Simulation summary

Task: estimate the DFT-LDA result for Y2InGaSe6 [P-6m2].
Answer: lowest optical phonon frequency at Γ (imaginary shown as negative) -131.0 cm⁻¹

Q: What does DFT (PBEsol) give for InScN₂ [No. 12] (+2% biaxial strain in the (001) plane)?
A: The volume per atom is 12 Å³ per atom.

Q: What does PW91 give for Ti₂ZrHfSe₈ [No. 10]?
A: The electronic density of states near the Fermi level (within about 0.4 eV) is 0.245 states/eV per atom.

Q: What does DFT-LDA give for Zn₂BVAs₄ [No. 82] (remark: doubtful: it includes the strain energy of another functional's geometry)?
A: The formation energy from the elements is 0.1 eV/atom.

Q: What does r²SCAN+SOC give for W₃V [No. 65] (+0.8% biaxial strain in the (010) plane)?
A: The electronic density of states near the Fermi level (within about 0.2 eV) is 0.461 states/eV per atom, the Fermi velocity averaged over the Fermi surface is 5.534 10⁵ m/s, the energy difference ΔE with respect to the unstrained lattice is 2.586 meV/atom and the mean biaxial stress (tension positive) is 3.402 GPa.

Task: estimate the DFT (PBEsol) result for rhombohedral perovskite BiAlO₃.
Answer: volume per atom 11 Å³ per atom

Q: What does rev-vdW-DF2 give for Sn4SSe7 [P3m1]?
A: The a-axis lattice constant is 3.843 Å, the unit cell dimension c is 24.25 Å, the calculated density is 5.673 g/cm3 and the average nearest-neighbor distance is 2.724 Å.

Q: What does DFT-LDA give for HgCa₂Sb [No. 225] (remark: without LO-TO splitting)?
A: The maximum zone-center phonon frequency (no LO-TO splitting) is 190 cm⁻¹.

Q: What does DFT (PBE) give for HgInS [No. 123] (remark: doubtful)?
A: The electronic density of states near the Fermi level (within about 0.4 eV) is 0.436 states/eV per atom.

Task: estimate the PW91 result for B1 indium nitride.
Answer: volume per atom 13 Å³ per atom
Measurements on InN (P63mc) find a volume of 15.39 Å³/atom (diffraction).

Q: What does MACE-MPA-0 (machine-learned potential) give for GaInZn₄O₇ [No. 194] (-2.4% biaxial strain in the (0001) plane)?
A: The volume per atom is 12 Å³ per atom.

Task: estimate the DFT (PBEsol) result for a sheet of WTe2.
Answer: conduction band minimum below the vacuum level 3.5 eV

Q: What does PET-OMAD-S+D3(BJ) (machine-learned potential) give for wurtzite CuCl [P63mc] (+1.6% uniaxial strain along [1-100], other dimensions held) (remark: without LO-TO splitting)?
A: The maximum zone-center phonon frequency (no LO-TO splitting) is 285 cm⁻¹.
Experiment gives unstrained CuCl (F-43m) a highest zone-centre phonon of 173 cm⁻¹ (single crystal, 80 K, Raman).

Task: estimate the PET-OMat-S (machine-learned potential) result for GaYN₂ [No. 156].
Answer: lowest optical phonon frequency at Γ (imaginary shown as negative) 114.7 cm⁻¹

Task: estimate the r2SCAN meta-GGA result for cesium-I.
Answer: B_0 2 GPa
Experimentally, it has a bulk modulus of 2 GPa (298 K, isothermal).

Task: estimate the DFT (PBEsol) result for TaCu₃Te₃Se [No. 160] (-1.2% biaxial strain in the (10-10) plane) (remark: doubtful).
Answer: minimum first-shell coordination distance d_min of Cu 2.417 Å and ε_⊥ (normal to the (10-10) plane) 0.804 %

Task: estimate the DFT (PBEsol) result for SnSi2GeO8 [C2] (remark: without LO-TO splitting).
Answer: maximum zone-center phonon frequency (no LO-TO splitting) 1070 cm⁻¹

Task: estimate the HSE06 hybrid DFT result for SnSi₅ [No. 156] (+2.4% biaxial strain in the (0001) plane, other dimensions held).
Answer: calculated bandgap 0.8 eV

Q: What does BLYP give for 8H-silicon carbide [No. 186] (+2% biaxial strain in the (0001) plane)?
A: The volume per atom is 11 Å³ per atom.
In the lab, unstrained SiC (8-layer polytype, P63mc) shows a volume of 10.34 Å³/atom (diffraction).

Q: What does WC give for lead metaniobate (PbNb₂O₆) [No. 146]?
A: The calculated minimum vertical band gap is 2.739 eV.

Q: What does r²SCAN+rVV10 give for a sheet of ZrMo2S6 (on the lattice of ZrSn2S6)?
A: The calculated bandgap is 0.0 eV.

Q: What does HSE06@PBE give for PbGeC2 [P-4m2] (-2% uniaxial strain along [110])?
A: The calculated bandgap is 1.1 eV.

Task: estimate the AM05 result for 2H-SiGe (remark: doubtful: it includes the strain energy of another functional's geometry).
Answer: formation energy from the elements 0.0 eV/atom

Q: What does DFT (PBEsol) give for Zr₃Si₃N₈ [No. 6] (remark: doubtful)?
A: The electron band mass is 1.30 m₀.